First-principles data

Task: estimate the PBE result for MnNiSi (space group Pnma).
Answer: net magnetic moment 0.9 μB/atom
As measured, it has a net moment of 0.873 μB/atom.

Task: estimate the PBEsol result for CoTa2O6 (cobalt tantalate) (space group P42/mnm) (+1.5% axial strain in the [100] direction).
Answer: net magnetic moment 0.3 μB/atom

Task: estimate the PBE result for a 2D slab of Cr2F3Cl3 (uniaxial strain of +0.8% in the sheet plane, transverse to the shortest primitive vector).
Answer: net magnetic moment 0.8 μB/atom

Q: What does r2SCAN give for Co2Ru2O7 (space group Fd-3m)?
A: The net magnetic moment is 1.0 μB/atom.

Q: What does LDA give for Ba2MnMoO6 (space group Fm-3m) (at 4 GPa)?
A: The net magnetic moment is 0.4 μB/atom.

Q: What does LDA give for D03 Fe3Ni (at 12 GPa)?
A: The net magnetic moment is 2.0 μB/atom.

Task: estimate the PBE+U result for Rb3NaCo2F8 (space group P-3m1).
Answer: net magnetic moment 0.4 μB/atom

Q: What does vdW-DF2 give for VW2NbS8 (space group P3m1) (+0.75% biaxial strain parallel to (0001))?
A: The net magnetic moment is 0.1 μB/atom.

Task: estimate the PBEsol result for Fe3NiO (space group Pm-3m) (remark: doubtful).
Answer: net magnetic moment 1.6 μB/atom

Task: estimate the PBEsol result for CoAl (cobalt aluminide) (space group P-6m2).
Answer: net magnetic moment 0.3 μB/atom

Q: What does PBEsol give for Mn3Ru3AsP2 (space group P-6)?
A: The net magnetic moment is 1.3 μB/atom.

Q: What does LDA give for double perovskite strontium copper tellurate?
A: The net magnetic moment is 0.1 μB/atom.

Q: What does r2SCAN give for Fe3Co10Pt (space group P3m1)?
A: The net magnetic moment is 1.8 μB/atom.

Q: What does r2SCAN+rVV10 give for VSnSe4 (space group P-3m1)?
A: The net magnetic moment is 0.2 μB/atom.

Task: estimate the PBEsol result for SrRuO3 (SRO) (space group I4/mcm) (+1.6% biaxial strain in (001), no Poisson relaxation).
Answer: net magnetic moment 0.3 μB/atom
As measured, unstrained SrRuO3 (perovskite) has a saturation moment per atom of 0.32 μB (approximate, ground state).

Task: estimate the PBE result for Li2InV (space group P63/mmc) (at 2 GPa).
Answer: net magnetic moment 0.7 μB/atom

Q: What does PBE give for CoNiGe (space group P3m1) (on the lattice of PdNiGe)?
A: The net magnetic moment is 0.3 μB/atom.

Q: What does PBEsol give for NiO (nickel(II) oxide) (space group P42/mmc) (at the lattice parameters of PdO)?
A: The net magnetic moment is 0.1 μB/atom.

Task: estimate the PBE result for Ruddlesden-Popper Ba2RuO4.
Answer: net magnetic moment 0.2 μB/atom

Q: What does r2SCAN give for RbKNi2F6 (space group P4/mmm)?
A: The net magnetic moment is 0.0 μB/atom.

Q: What does PBE give for BaTi3O6 (space group P4/mmm)?
A: The net magnetic moment is 0.2 μB/atom.

Task: estimate the AM05 result for Rb3CrBr6 (space group I4/mmm) (at 2 GPa).
Answer: net magnetic moment 0.3 μB/atom

Task: estimate the WC result for NiAgCu2 (space group R-3m).
Answer: net magnetic moment 0.0 μB/atom

Q: What does PBE give for Pb2ZrRuO6 (space group P4/mmm)?
A: The net magnetic moment is 0.2 μB/atom.

Task: estimate the r2SCAN result for CoAl4O7 (space group C2/c).
Answer: net magnetic moment 0.2 μB/atom

Task: estimate the PBE+U result for Li3Co4SbO8 (space group C2/m).
Answer: net magnetic moment 0.0 μB/atom

Q: What does PBE give for FeCoGa2 (space group P4/mmm) (-3.6% uniaxial strain along [110])?
A: The net magnetic moment is 0.1 μB/atom.

Task: estimate the r2SCAN result for MoVSe4 (space group P-6m2) (at the lattice parameters of MoVS4).
Answer: net magnetic moment 0.1 μB/atom

Task: estimate the PBEsol result for Al2RuFeO6 (space group R3) (+0.75% biaxial strain in the (0001) plane) (remark: doubtful).
Answer: net magnetic moment 0.3 μB/atom

Q: What does PBE give for NbOsCo3Cu3 (space group P-4m2)?
A: The net magnetic moment is 0.4 μB/atom.

Q: What does PBE give for Mn2AlAs3 (space group P-6m2) (at the lattice parameters of Sc2AlAs3)?
A: The net magnetic moment is 1.2 μB/atom.

Task: estimate the vdW-DF-cx result for Ta3VS10 (space group P4mm) (at 2 GPa).
Answer: net magnetic moment 0.0 μB/atom